First-principles data

With DSH, we obtain for AlS (Cmcm) (on the lattice of GaS) a computed band gap of 2.36 eV.
With rMS-RPBEl, we obtain for PbSnO3 (lead metastannate) (I4/mcm) (-1.5% biaxial strain in the (001) plane) a computed band gap of 1.87 eV. When unstrained PbSnO3 (Fd-3m) is measured, the band gap is 2.8 eV (powder, UV-vis diffuse reflectance).
With HSE06, we obtain for Sr2PtAg (R3m) a computed band gap of 0.00 eV.
With r²SCAN, we obtain for GaAl4N2As3 (I-4m2) (at 3 GPa) a computed band gap of 0.00 eV.
Calculations on Cu4Zr2Te5S (Cm) with r2SCAN0 yield a computed band gap of 1.44 eV.
Calculations on Hf3SiO (Cmcm) with MS-B86bl yield a computed band gap of 0.00 eV.
Calculations on delafossite PtCoO2 (+3% uniaxial strain along [0001], other dimensions held) with rSCAN yield a computed band gap of 0.00 eV. In experiments on unstrained PtCoO2 (delafossite 3R, R-3m), the band gap is 0 eV (metallic, no gap).
Calculations on TiNi6Al (Pmm2) with HSE06 yield a computed band gap of 0.00 eV.
Calculations on MoP (molybdenum phosphide) (P-6m2) with HSE06 yield a computed band gap of 0.00 eV. In experiments on MoP (P-6m2), the band gap is 0 eV (a metal, no gap).
With vdW-DF, we obtain for NbP2 (niobium diphosphide) (C2/m) a computed band gap of 0.00 eV.
Calculations on W7Co6 (R-3m) (+2.4% biaxial strain in the (10-10) plane) with HSEsol yield a computed band gap of 0.00 eV.
With HSE06, we obtain for AuZnI3 (C2/m) (on the lattice of InZnI3) (remark: doubtful: a control may not isolate what it is meant to, or may not be quite as described) a computed band gap of 3.28 eV.
Calculations on MgAt2 (I-42d) with HISS yield a computed band gap of 3.83 eV.
Calculations on MnFe4Al3 (P4/mmm) with PBEsol+SOC yield a computed band gap of 0.00 eV.
Calculations on Mo2InGaO8 (Imm2) with PBEsol+DMFT yield a computed band gap of 0.00 eV.
With PBEsol+DMFT, we obtain for HfZr2Pd4Ge2Si2 (Immm) a computed band gap of 0.00 eV.
Calculations on orthorhombic perovskite strontium molybdate(IV) (Imma) with HSE03 yield a computed band gap of 0.00 eV.
With HSE12s, we obtain for CH2P4 (P1) a computed band gap of 1.16 eV.
Calculations on Be4FePb (F-43m) with GGA-PBEsol yield a computed band gap of 0.00 eV.
Calculations on Sn3Ge3Cl16 (P1) (+3% uniaxial strain along [100]) with r2SCAN+rVV10 yield a computed band gap of 1.82 eV.
With WC, we obtain for BaSrCo4P8 (P4/mmm) a computed band gap of 0.00 eV.
With AM05, we obtain for SrPb4Se4S (Immm) (-3% biaxial strain in the (100) plane, other dimensions held) a computed band gap of 0.75 eV.
Calculations on BaGa4O7 (Pmn21) with r2SCAN-L yield a computed band gap of 3.13 eV.
Calculations on Sn2Zn2TeSSe2 (P3m1) (at 2 GPa) with Hartree-Fock (remark: doubtful) yield a computed band gap of 4.74 eV.